Benchmark for Rh6Sn4B (P63/mmc)

Volume. Calculations give 17.06 Å³/atom with r2SCAN. In the lab it is 16.88 Å³/atom (diffraction).

Lattice constant c. Calculations give 13.74 Å with r2SCAN. In the lab it is 13.675 Å (diffraction).

Lattice constant a. Calculations give 5.614 Å with r2SCAN. Experiment gives 5.6 Å (diffraction).